DFT results

Task: estimate the PBEsol result for orthorhombic Al4As3Bi (Amm2) (constrained to the Ga4As3Bi lattice).
Answer: ⟨d_NN⟩ 2.492 Å and mean Al-site bond distance (CN = 4) 2.528 Å

Q: What does r2SCAN+rVV10 give for rhombohedral SnAsS3 (R-3)?
A: The CBM effective mass is 0.48 m_0.

Q: What does WC give for tetragonal WV2 (I4/mmm)?
A: The N(E) within ~0.2 eV of E_F is 1.202 states/eV per atom and the average Fermi velocity is 4.127 10⁵ m/s.

Q: What does DD-r2SCANH give for lithium niobate-type TiMgO3 (-1% [11-20] uniaxial strain)?
A: The computed lowest direct bandgap is 6.039 eV.
In experiments on unstrained TiMgO3 (geikielite, R-3), the band gap is 3.7 eV.

Task: estimate the r2SCAN+SOC result for rhombohedral NiGeO3 (R-3).
Answer: maximum local spin moment 1.674 μ_B and maximum on-site orbital magnetic moment (absolute value) 0.082 μ_B

Q: What does PBEsol give for Hg4Cu4As3P (I4mm)?
A: The N(E) within ~0.4 eV of E_F is 0.335 states/eV per atom.

Q: What does PET-MAD-S 1.6 (machine-learned potential) give for tetragonal TlCuTe2 (I-42d)?
A: The minimum optical phonon frequency ω_min at the Γ point (imaginary modes negative) is 44.91 cm⁻¹.

Q: What does r2SCAN give for hexagonal ZnSr3Ge3Si2 (P-62m)?
A: The mean atomic volume is 24.3 Å3/atom.

Task: estimate the optB88-vdW result for tetragonal ZnCu6Ni (P4/mmm) (remark: doubtful: it includes the strain energy of another functional's geometry).
Answer: E_f -0.02 eV/atom

Q: What does r2SCAN+SOC give for tetragonal GaPdNb (I4mm)?
A: The E_f is -0.48 eV/atom.

Q: What does PBEsol give for NaYRuH6 (F-43m) (remark: without LO-TO splitting)?
A: The highest-frequency Γ mode without LO–TO splitting is 1847 cm⁻¹.

Q: What does HSE06 give for BaSr5SSe3Te2 (Cm) (-1.6% uniaxial strain along [100])?
A: The unit-cell parameter a is 19.57 Å, the unit cell dimension b is 4.549 Å, the lattice parameter c is 9.119 Å, the mass density is 4.610 g/cm³, the ⟨d_NN⟩ is 3.141 Å and the shortest Ba–neighbor distance in the first coordination shell is 3.203 Å.

Q: What does PBEsol give for orthorhombic BaSi2 (-1% [010] uniaxial strain)?
A: The mean atomic volume is 27.6 Å3/atom.
Measurements on unstrained BaSi2 (Pnma) find a volume of 29.03 Å³/atom (diffraction).

Task: estimate the MACE-MPA-0 (machine-learned potential) result for monoclinic Pt7PdGe2 (Cm).
Answer: mean atomic volume 16.5 Å3/atom

Task: estimate the PBEsol+D3(BJ) result for rhombohedral BiInK2I6 (R-3).
Answer: computed energy gap 1.11 eV

Q: What does r2SCAN+D3(BJ) give for rhombohedral LuH2Cl (R-3m) (constrained to the LuH2Br lattice) (remark: without LO-TO splitting)?
A: The highest-frequency Γ mode without LO–TO splitting is 1314 cm⁻¹.

Q: What does HSE06 give for rhombohedral V2Sr3O8 (R-3m)?
A: The computed energy gap is 5.29 eV.
As measured, it has a band gap of 3.45 eV (powder, 295 K, UV-visible diffuse reflectance).

Task: estimate the r2SCAN result for LiHfPtAl (F-43m).
Answer: unit-cell parameter a 6.279 Å, mass density 10.93 g/cm³ and ⟨d_NN⟩ 2.719 Å

Q: What does HSE06 give for orthorhombic ScGeNO2 (Imma)?
A: The computed energy gap is 2.51 eV.

Task: estimate the r2SCAN+SOC result for tetragonal SnZn2Mg3 (P4/mmm).
Answer: mean atomic volume 19.5 Å3/atom

Q: What does RPA@r2SCAN give for IrRuCuAl (F-43m)?
A: The E_f is -0.22 eV/atom.

Task: estimate the PBEsol result for Ca3Zn3S4Te2 (P3m1).
Answer: mean atomic volume 26.9 Å3/atom

Q: What does MACE-MPA-0 (machine-learned potential) give for Pb2Zn2SSe3 (R3m)?
A: The E_f is -0.52 eV/atom.

Task: estimate the PBEsol result for monoclinic InCdLiSe3 (Cm) ((001) biaxial strain, ε = +2.4%).
Answer: minimum optical phonon frequency ω_min at the Γ point (imaginary modes negative) 47.17 cm⁻¹